Calculated properties

AlH$_2$F (P4/mmm) / PBE / enthalpy of formation: -1.15 eV per atom
Sn$_2$VHfS$_8$ (C2/m), on the lattice of TiVSn2S8 / PBEsol / density of electronic states g(E) within roughly 0.4 eV on either side of the Fermi level: 0.366 states/eV per atom / spin polarization near E$_F$: 49.79 % / max. atomic spin moment m$_s$: 0.883 μ_B
Al5SbAs4 (R3m) / revTPSS / harmonic mean of the directional hole effective masses: 0.286 m0
LaTaO4 (P-4m2) / PBE / mean atomic volume: 12.8 Å³ per atom; vs expt.: LaTaO4 (Cmc21): volume = 13.70 Å³/atom (diffraction)
CrMoLi$_4$O$_8$ (Amm2), -2.4% uniaxial strain along [010] / PBEsol (remark: doubtful) / CBM effective mass: 4.75 m0
VTiO$_4$ (R$\bar{3}$m), on the lattice of TiZrO4 / PBEsol / magnetization M: 0.17 μB/atom
c-Si / Tersoff (force field) / B$_0$: 98 GPa; vs expt.: bulk modulus = 98 GPa (cubic diamond, 298 K)
PdPtSi$_2$ (Pmc2$_1$), -3% biaxial strain in the (001) plane / PBE / E$_{strain}$: 22.00 meV atom⁻¹ / mean biaxial stress (tension positive): -7.550 GPa
FeTiLa$_2$O$_6$ (P4/mmm) / PBE / mean atomic volume: 12.2 Å³ per atom
Sn (Fm-3m), +2.4% uniaxial strain along [111], other dimensions held / PBEsol / ⟨d$_{NN}$⟩: 3.351 angstrom / shortest Sn–neighbor distance in the first coordination shell: 3.351 angstrom / maximum first-shell bond length around tin: 3.405 angstrom
Zr2GeSiO8 (I-4) / SevenNet-0 (machine-learned potential) / enthalpy of formation: -2.79 eV per atom
MoZr2VN4 (P4mm) / LDA / density of electronic states g(E) within roughly 0.2 eV on either side of the Fermi level: 0.684 states/eV per atom / spin polarization near E$_F$: 17.29 % / max. atomic spin moment m$_s$: 0.919 μ_B
Ag (R-3m) / PBEsol / density of electronic states g(E) within roughly 0.2 eV on either side of the Fermi level: 0.274 states/eV per atom / Fermi velocity averaged over the Fermi surface: 13.20 10⁵ m/s
alpha-PbCsBr$_3$ / PBEsol / harmonic mean of the directional hole effective masses: 0.113 m0; vs expt.: PbCsBr3 (Pnma): hole mass = 0.26 m_e (angle-resolved photoelectron spectroscopy)
NaLiNb2O6 (R3), at 6 GPa / RPBE / CBM effective mass: 1.49 m0
KYHf2O6 (Fm-3m) / r2SCAN / theoretical minimum direct band gap: 3.071 eV
Ga5AlAs6 (C222), +2% biaxial strain in the (001) plane / PBE / E$_{strain}$: 5.991 meV atom⁻¹ / mean biaxial stress (tension positive): 1.974 GPa
Ag$_7$InO$_4$ (C2/m), +0.75% biaxial strain in the (001) plane / PBEsol / theoretical bandgap energy: 0.00 eV
rutile HfO$_2$ (P4$_2$/mnm), +3.6% biaxial strain in the (001) plane / HSE06@PBE / theoretical minimum direct band gap: 5.547 eV; vs expt.: unstrained HfO2 (phase not stated): smallest direct gap = 5.9 eV
TaZr$_3$S$_8$ (P2/m) / GFN1-xTB (tight binding) (remark: doubtful: it relaxed to a cell whose proportions differ from the given one's by over 8%) / lowest zone-center optical phonon frequency (negative if imaginary): 32.95 cm^-1
NbBiPb$_2$O$_6$ (Pmm2) / rev-vdW-DF2 / mean atomic volume: 17.0 Å³ per atom
Ti$_2$HfBa$_3$O$_9$ (P4/mmm), at 3 GPa / PBEsol / relative volume change: -1.628 %
TlAuO (Cmme) / PBEsol / mean atomic volume: 22.2 Å³ per atom
SnGe$_3$Se$_3$Te (Pm), +1.8% shear strain between [100] and [010] / rev-vdW-DF2 / ⟨d$_{NN}$⟩: 2.631 angstrom / shortest Te–neighbor distance in the first coordination shell: 2.792 angstrom / maximum first-shell bond length around tellurium: 3.374 angstrom